First-principles data

LDA predicts that LiSrP (Cmcm, No. 63) has a volume of 21 Å³/atom. HSEsol gives Co2Si (Fm-3m, No. 225) a volume of 11 Å³/atom. Experiment gives Co2Si (Pnma) a volume of 10.89 Å³/atom (diffraction). mBEEF predicts that Cs2TiTeO6 (Fm-3m) has a volume of 14 Å³/atom. r²SCAN gives Ti3Mo2Cu (P4/mmm, No. 123) a volume of 15 Å³/atom.